Calculated properties

(11-20)-oriented TaMoCN surface (space group #156), 5.9-Å-thick slab / r2SCAN / calculated band gap: 0.0 eV
BiSbSe₂Te (space group #160), two-dimensional (2D) nanosheet, number of layers: 1 / HSE06@PBE / calculated band gap: 1.2 eV [observed: bulk BiSbSe2Te (alloy, R-3m): band gap = 0.26 eV (5 K, onset of infrared transmittance)]
In2PAs (space group R3m), (11-20) surface, 4.3 Å film / HSE06 / calculated band gap: 2.4 eV
In₂SbI (space group #186), two-dimensional (2D) nanosheet, 2 layers thick / HSE06@PBE / calculated band gap: 1.0 eV
HfTi₃O₈ (space group #65) / SCAN / calculated band gap: 2.3 eV
(110)-oriented tetragonal SiS₂ surface (space group #122), 17.1-Å-thick slab / PBE0@PBE / calculated band gap: 4.2 eV
Ge3Si3N8 (space group Pm) / HSE06@PBE / calculated band gap: 4.8 eV
CaPb₃I₈ (space group #164), two-dimensional (2D) nanosheet, number of layers: 1 / HSE06@PBE / calculated band gap: 3.5 eV
Bi₂As₂Se₃Te₃ (space group #8) / HSE06+D3(BJ) / calculated band gap: 0.2 eV
SnZrS₂Se₂, two-dimensional (2D) nanosheet / r2SCAN / calculated band gap: 0.4 eV
SnSiC2 (space group P-4m2) / LAK / calculated band gap: 1.8 eV
(10-10)-oriented CdMnTe₂ surface (space group #164), 3.7-Å-thick slab / PBEsol (remark: not the ground state) / calculated band gap: 0.0 eV [observed: bulk CdMnTe2 (alloy, F-43m): band gap = 2.2 eV (293 K, optical absorption edge)]